Cs5Ga3Se7 (C2/m): theory against experiment

Volume. Calculations give 35.33 Å³/atom with r2SCAN+rVV10. In the lab it is 35.97 Å³/atom (diffraction).